Computed values

[r²SCAN] GaHg2Ta [P4/mmm]: mass density = 14.61 g/cm^3, energy relative to competing phases = 449 meV atom⁻¹, cohesive energy Ec = 2.64 eV/atom, DOS at the Fermi level = 0.36 per eV per atom
[r²SCAN] Bi35GaIn36O [Cm], (001) surface plane (remark: on the first side of (001), with the saddle 0.18 eV below the gas): activation barrier Ea for dissociative adsorption of H2O(g) calculated with the r2SCAN functional = 0.00 eV
[r2SCAN+rVV10] Hf4Os3Re [Im-3m], (310) surface plane: surface energy = 3.62 J/m2
[the study of adsorption in HSE06 (starting from r2SCAN's structures)] lead sesquioxide [R-3], (0001) surface plane, slab: large: energy of adsorption of OH from the Heyd–Scuseria–Ernzerhof (HSE06) functional = 2.30 eV
[r2SCAN, with faces that a learned potential relaxed and DFT didn't] ruthenium(IV) oxide [I4/m]: 5 nm particle formation energy from slabs optimized with a machine learning potential rather than DFT = -0.932 eV/atom
[r²SCAN] Al2CoGaO6 [P2/c], (20-1) surface plane, no spin: surface energy = 1.74 J/m2
[r2SCAN+rVV10] Al2Ga2Ge3Se4Si [R3m]: ΔEf = -0.51 eV/atom
[RPBE] La3InTe2 [Cmcm], (010) surface: carbon adsorption energy calculated with the RPBE functional = 2.33 eV
[r2SCAN+U] Li3Mn2O6Ta [Fddd], neutral oxygen monovacancy, O-rich: ΔEf = 6.34 eV
[r²SCAN] lithium orthotantalate [P2/c]: atomic volume = 9.3 Å³/atom; vs expt.: Li3TaO4 (C2/c): volume 9.39 Å³/atom (diffraction)
[r²SCAN] fluorite-type CoSi2 [Fm-3m], (331) surface, no spin: work function = 4.97 eV; vs expt.: CoSi2 (Fm-3m): work function 4.77 eV (photoemission in ultrahigh vacuum)
[r²SCAN] N8O2Ti9 [P-1]: ΔEf = -2.11 eV/atom